Simulation summary

PbB2HfO6 (space group R-3); MACE-MPA-0 (machine-learned potential); formation energy per atom: -2.73 eV/atom
Sc4Sb3Se (space group Pm-3m); PET-OMAD-S (machine-learned potential); V/N: 23.3 A^3/atom
GeBi2Te4 (space group R-3m), -1% uniaxial strain along [0001]; r2SCAN+rVV10; V/N: 32.3 A^3/atom; vs measured: unstrained GeBi2Te4 (R-3m): volume 29.61 Å³/atom (diffraction)
Al5P2As2Sb (space group I-4m2); HISS+SOC; computed bandgap energy: 1.71 eV
Nb3NiMo4 (space group P4/mmm); PET-OMat-S (machine-learned potential); elastic stiffness constant C44: 47.23 GPa; Voigt-Reuss-Hill Poisson ratio ν_VRH: 0.365; polycrystalline P-wave velocity: 5.627 km/s; polycrystalline shear wave velocity: 2.595 km/s; Debye temperature from elastic constants: 344.9 K
In2Al3P5 (space group Imm2); DFT (PBEsol); polycrystalline P-wave velocity: 6.154 km/s; polycrystalline shear wave velocity: 3.383 km/s; Debye temperature from elastic constants: 399.2 K
SnSi5C6 (space group P3m1); PET-OMAD-S (machine-learned potential); formation energy per atom: 0.00 eV/atom
Hf2Sn (space group P63/mmc); PET-OMat-S (machine-learned potential); min. optical phonon freq. at Γ (imag. as negative): 43.67 cm-1
Nb2Pd3 (space group Immm); hybrid DFT (HSE06) (remark: without LO-TO splitting); ω_max(Γ): 210 cm-1
VSbO5 (space group P4/nmm); BEEF-vdW; V/N: 15.2 A^3/atom
Ag2Al2Se3Te (space group C2), (001) in-plane biaxial strain of -2%; MN15; computed smallest direct gap: 3.564 eV
B2 VRu (space group Pm-3m); vdW-DF-cx; V/N: 13.3 A^3/atom; vs measured: volume 13.37 Å³/atom (diffraction)
NbRh5 (space group Cmmm), +2.4% biaxial strain parallel to (001), zero out-of-plane strain; DFT (r2SCAN); electronic density of states near the Fermi level (within about 0.2 eV): 0.827 states/eV per atom; strain energy per atom: 29.57 meV per atom; average in-plane normal stress (+ tensile, − compressive): 12.88 GPa
CaTlSbBr6 (space group P312); MVS; hole effective mass (harmonic mean over directions): 1.123 m0
Mn5SSe3Te (space group R3m); hybrid DFT (HSE06) (remark: not the ground state); maximum local spin moment: 4.622 μ_B
Ba3PtAu2Sb3 (space group R32), in the Ba3PtAu2As3 lattice; DFT (LDA); electronic density of states near the Fermi level (within about 0.2 eV): 0.203 states/eV per atom
AuCrS2 (space group R-3m), +2% biaxial strain parallel to (10-10), zero out-of-plane strain; hybrid DFT (HSE06); highest phonon frequency at q = 0 for the cell used in the calculation: 415.2 cm-1; maximum local spin moment: 3.009 μ_B; strain energy per atom: 12.67 meV per atom; average in-plane normal stress (+ tensile, − compressive): 4.974 GPa
hexagonal close-packed iridium, +3.6% biaxial strain parallel to (11-20), zero out-of-plane strain; GFN1-xTB (tight binding); strain energy per atom: 42.36 meV per atom; average in-plane normal stress (+ tensile, − compressive): 10.06 GPa
Li3BiSe3S (space group Cm); hybrid DFT (HSE06); V/N: 25.0 A^3/atom
SrCaHgF6 (space group Imm2); DFT (r2SCAN); V/N: 14.6 A^3/atom
dimanganese arsenide (Mn2As) (space group P4/nmm), uniaxial strain ε = +3% along [100]; hybrid DFT (HSE06); electronic density of states near the Fermi level (within about 0.2 eV): 0.193 states/eV per atom; spin polarisation near the Fermi level: -17.50 %; maximum local spin moment: 4.454 μ_B; strain energy per atom: 5.133 meV per atom; uniaxial stress (+ tensile, − compressive): 3.001 GPa; vs measured: unstrained Mn2As (Cu2Sb (C38) type, P4/nmm): ordered moment 3.5 μB (for Mn, 298 K, B site, neutron diffraction)
InGa3Sb4 (space group R3m); DFT (r2SCAN); formation energy per atom: -0.22 eV/atom
VInSbF6 (space group P3), +2% biaxial strain in the (0001) plane, other dimensions held; hybrid DFT (HSE06); maximum local spin moment: 2.696 μ_B
CaMg5Bi4 (space group P-3m1); DFT (r2SCAN); formation energy per atom: -0.51 eV/atom
Sr3La3P3TeSe2 (space group Cm); DFT (PBEsol); formation energy per atom: -1.69 eV/atom
AlNiCu4 (space group P4/mmm); DFT (r2SCAN); computed bandgap energy: 0.00 eV
delta-molybdenum mononitride (space group P6_3mc); DFT (r2SCAN); V/N: 10.0 A^3/atom; vs measured: volume 10.01 Å³/atom (diffraction)
Ag2LaInSi (space group I4mm); PET-OMat-S (machine-learned potential); min. optical phonon freq. at Γ (imag. as negative): 63.00 cm-1
Y3As2Bi (space group P-3m1), -0.8% biaxial strain in the (0001) plane; PET-OMat-S (machine-learned potential); min. optical phonon freq. at Γ (imag. as negative): 77.47 cm-1
ZrHfGa6 (space group P4/mmm); MS2; formation energy per atom: -0.49 eV/atom
Rb2Li2HfSe4 (space group C222); optB86b-vdW (remark: doubtful: it includes the strain energy of another functional's geometry); formation energy per atom: -1.34 eV/atom
TaV3O10 (space group P1); hybrid DFT (HSE06); calculated density: 5.416 g/cm3; average nearest-neighbor distance: 1.716 angstrom; cell parameter a: 4.727 angstrom; lattice constant b: 5.398 angstrom; unit-cell parameter c: 6.490 angstrom; avg. distance from Ta to its 6 NNs: 1.994 angstrom